DFT results

compound, space group, case, experiment, functional, remark, result
MnMg3N2O, No. 123, -, -, CHGNet 0.3.0 (machine-learned potential), -, bulk modulus K 94 GPa
La5Se4S, No. 139, -, -, r2SCAN+D4+SOC, -, mean density of states in a window of roughly ±0.2 eV centred on EF 0.612 states/eV per atom
In2KCsF6, No. 146, +2.4% (10-10) biaxial strain, -, r2SCAN, -, length of lattice vector c 15.91 angstrom; mass density 4.327 g/cm3; mean nearest-neighbour (NN) spacing 2.298 angstrom; distance from fluorine to the closest atom in its first coordination shell 2.089 angstrom; maximum distance from F to its first-shell neighbors 2.106 angstrom; out-of-plane strain normal to (10-10) -4.062 %
TiPbGe2O7, No. 5, -, -, BEEF-vdW, -, orientationally averaged effective hole mass (harmonic average) 1.774 m0
ZrHf2Ba2O8, No. 12, -, -, TASK, -, theoretical Eg 5.38 eV
pyrochlore Zr2La2O7, -, -1.2% (111) biaxial strain, -, r2SCAN+SOC, -, theoretical Eg 4.50 eV
wurtzite MgSe, -, -, "MgSe (phase not stated): refractive index 2.42 (at 589 nm); MgSe (rock salt, Fm-3m): electronic permittivity 5.9", PBEsol, -, softest optical mode frequency at q = 0 (negative if unstable) 53.79 cm⁻¹; mean electronic dielectric constant ε∞ 4.725; polarization-averaged long-wavelength refractive index 2.174; birefringence Δn (ne − no) 0.031
YGdO4, No. 8, -, -, MACE-MPA-0 (machine-learned potential), -, ΔHf -3.09 eV/atom
Sc4SiO8, No. 12, -, -, MACE-MPA-0 (machine-learned potential), -, softest optical mode frequency at q = 0 (negative if unstable) -216.2 cm⁻¹
Ga2Mg2S2Se3, No. 164, -, -, optPBE-vdW, -, bulk modulus K 34 GPa
Ga4B3Sb7, No. 146, -, -, optB88-vdW, -, theoretical Eg 0.69 eV
NiCo10Fe, No. 25, pressure: 5 GPa, -, PBEsol, -, maximum distance from Co to its first-shell neighbors 2.462 angstrom; relative volume change -2.002 %
InSbSe2, No. 123, -, -, GAM, doubtful: the cell is unstable against strain in DFT, elastic tensor component C44 15.12 GPa; ν (Hill average) 0.362; vL (polycrystal) 3.116 km s⁻¹; transverse wave speed cT in a polycrystalline solid 1.448 km s⁻¹; Debye temperature from elastic constants 158.3 K
PtRbO6I, No. 162, -, -, r2SCAN, -, mass density 5.301 g/cm3; mean nearest-neighbour (NN) spacing 2.093 angstrom; lattice parameter a 5.417 angstrom; length of lattice vector c 12.41 angstrom
Sn2LaKO6, No. 121, -, -, optB88-vdW, doubtful: it includes the strain energy of another functional's geometry, ΔHf -2.37 eV/atom
ZrLaO2, No. 166, -, -, SevenNet-l3i5 (machine-learned potential), -, bulk modulus K 191 GPa
C6H4Br2O2Se, No. 7, pressure: 1.5 GPa, -, rVV10, without LO-TO splitting, highest optical phonon frequency at Γ 3073 cm⁻¹
W2Ca2N5, No. 12, -, -, r2SCAN, -, mean atomic volume 14.6 Å³ per atom
MgGeSbAs, No. 40, C2 atomic arrangement with 58% mixed pairs, -, MS2, doubtful: it includes the strain energy of another functional's geometry, total-energy difference E − E(ordered I212121) 62.33 meV/atom
VLiTe2, No. 194, -, -, optB88-vdW, -, mean atomic volume 21.9 Å³ per atom
Co2Ca2SiN, No. 71, -1% (010) biaxial strain, -, PBEsol, -, mean atomic volume 15.9 Å³ per atom
C8H8BrNO2, P21, -, -, rVV10, -, theoretical min. direct gap 2.473 eV
C30H15IN9, No. 1, -, -, PBEsol+D3(BJ), -, maximum site-projected spin moment 0.034 μ_B
CaS2C2O6Br6, R-3, -, -, rev-vdW-DF2, doubtful, orientationally averaged effective hole mass (harmonic average) 1.882 m0
Ni4Pt, No. 139, -, -, r2SCAN+rVV10, -, mean atomic volume 11.5 Å³ per atom
rock salt InAs, -, -, "InAs (zinc blende, F-43m): highest zone-centre phonon 217.3 cm⁻¹ (300 K, Raman)", LDA, without LO-TO splitting, highest optical phonon frequency at Γ 129 cm⁻¹
anatase TiO2, No. 141, under uniaxial strain of -1.5% in the [100] direction, "unstrained TiO2 (anatase, I41/amd): a = 3.779, c = 9.498 Å (powder XRD), density 3.9 g/cm³ (theoretical density)", HSE06, -, length of lattice vector c 9.690 angstrom; mass density 3.915 g/cm3; mean nearest-neighbour (NN) spacing 1.916 angstrom; distance from oxygen to the closest atom in its first coordination shell 1.907 angstrom; maximum distance from O to its first-shell neighbors 2.007 angstrom; mean lateral strain ε_lat 0.609 %
Zn5MgSe2Te4, No. 156, -2.4% (0001) biaxial strain, -, HSE06, -, lattice parameter a 4.162 angstrom; length of lattice vector c 21.41 angstrom; mass density 5.269 g/cm3; mean nearest-neighbour (NN) spacing 2.562 angstrom; distance from selenium to the closest atom in its first coordination shell 2.464 angstrom; maximum distance from Se to its first-shell neighbors 2.522 angstrom
LaMn2Si2C, P4/mmm, spins ferromagnetic, -, PBEsol, -, lattice parameter a 3.901 angstrom; length of lattice vector c 5.362 angstrom; mass density 6.450 g/cm3; mean nearest-neighbour (NN) spacing 2.222 angstrom
SnNb2Pb3O9, No. 164, -, -, PBEsol+DMFT, -, largest screened d-shell local moment in the paramagnetic phase 0.366 μ_B; max. instantaneous d moment 1.499 μ_B; quasiparticle mass renormalization 1.370
C2H5N11O2, No. 2, pressure: 3 GPa, -, LDA, doubtful, orientationally averaged effective hole mass (harmonic average) 6.382 m0
RhCsRb2F6, No. 225, -, -, HSE06, -, mean atomic volume 21.1 Å³ per atom